{"formula": "NiCoFe2", "sg": "Fm-3m", "case": "at 6 GPa", "xc": "vdW-DF-cx", "mean density of states in a window of roughly ±0.2 eV centred on EF [states/eV per atom]": 1.463, "Fermi-surface average of vF [10⁵ m/s]": 1.990, "spin polarisation of the electronic states near the Fermi level [%]": -79.83, "max. atomic spin moment ms [Bohr magnetons]": 2.620}
{"formula": "antimony telluride", "sg": "R-3m", "case": "uniaxial strain ε = -1.5% along [11-20]", "xc": "PBE+D3(BJ)", "strain-induced change in total energy [meV per atom]": 1.162, "uniaxial normal stress (compression negative) [GPa]": -0.785}
{"formula": "CdZn3S3Se", "sg": "R3m", "case": "+3% biaxial strain in the (0001) plane, other dimensions held", "xc": "GGA-PBEsol", "strain-induced change in total energy [meV per atom]": 17.85, "average in-plane stress (σxx + σyy)/2 (tensile > 0) [GPa]": 4.428}
{"formula": "Cd10SSe9", "sg": "Cm", "case": "+3% shear strain between [010] and [100]", "xc": "GGA-PBEsol", "electron effective mass m* [m_0]": 0.05}
{"formula": "MgCs2H2F2", "sg": "I4/mmm", "case": "uniaxial strain ε = +1.5% along [001]", "xc": "GGA-PBEsol", "length of lattice vector a [Å]": 4.200, "cell parameter along the c axis [Å]": 14.84, "density [g/cm3]": 4.188, "mean NN distance [Å]": 2.291, "distance from magnesium to the closest atom in its first coordination shell [Å]": 1.961, "d_max from Mg to its first coordination shell [Å]": 2.100}
{"formula": "LiPbAlBi2", "sg": "Pmmm", "case": "+3.6% biaxial strain in the (001) plane", "xc": "GGA-PBEsol", "V/N [Å3/atom]": 34}
{"formula": "Fe2Co3Pt3", "sg": "P4mm", "case": "+1% uniaxial strain along [100]", "xc": "GGA-PBEsol", "V/N [Å3/atom]": 13}
{"formula": "antifluorite Mg2Sn", "sg": "Fm-3m", "xc": "PET-OMat-S (machine-learned potential)", "longitudinal wave velocity of the polycrystalline aggregate [km/s]": 4.203, "transverse sound velocity vt of the polycrystalline aggregate [km/s]": 2.289, "θD from the mean sound velocity [K]": 255.8, "expt.": "Debye temperature = 340 K (from elastic constants, from measured elastic constants)"}
{"formula": "ordered Cd0.5Hg0.5S", "sg": "P-4m2", "xc": "r²SCAN", "V/N [Å3/atom]": 26}
{"formula": "L11 PtCu", "sg": "R-3m", "xc": "GGA-PBEsol", "length of lattice vector a [Å]": 2.696, "cell parameter along the c axis [Å]": 12.77, "density [g/cm3]": 16.03, "mean NN distance [Å]": 2.637, "distance from platinum to the closest atom in its first coordination shell [Å]": 2.637, "d_max from Pt to its first coordination shell [Å]": 2.696, "expt.": "a = 2.7, c = 12.9 Å (L1_1 (rhombohedral, ordered)); PtCu (rhombohedral mineral, R-3m): density = 15.63 g/cm³ (calculated from X-ray cell)"}
{"formula": "FeBi2RuO6", "sg": "R3", "xc": "PET-OMat-S (machine-learned potential)", "isotropic shear modulus μ (Hill approximation) [GPa]": 32.92, "E_VRH [GPa]": 89.33, "C11 [GPa]": 187.0, "C12 [GPa]": 127.2, "C13 [GPa]": 70.70, "C33 [GPa]": 104.3}
{"formula": "AlGaNAs", "sg": "Pmm2", "xc": "GGA-PBEsol", "mean density of states in a window of roughly ±0.2 eV centred on EF [states/eV per atom]": 0.163, "Fermi-surface average of vF [10⁵ m/s]": 4.540}
{"formula": "SnPbSTe", "sg": "Pmm2", "case": "(001) plane strained biaxially by +0.5%", "xc": "GGA-PBE", "V/N [Å3/atom]": 32}
{"formula": "Al5Cu", "sg": "Pmmn", "case": "at 1.5 GPa", "xc": "WC", "mean density of states in a window of roughly ±0.4 eV centred on EF [states/eV per atom]": 0.391}
{"formula": "Ru3Sb", "sg": "Pmmn", "xc": "GGA-PBE", "V/N [Å3/atom]": 16}
{"formula": "Zr4SSe6Te", "sg": "P3m1", "case": "(0001) plane strained biaxially by -0.5%", "xc": "PBE+D3(BJ)", "length of lattice vector a [Å]": 3.713, "cell parameter along the c axis [Å]": 24.41, "density [g/cm3]": 5.687, "mean NN distance [Å]": 2.676, "distance from sulfur to the closest atom in its first coordination shell [Å]": 2.556, "d_max from S to its first coordination shell [Å]": 2.556}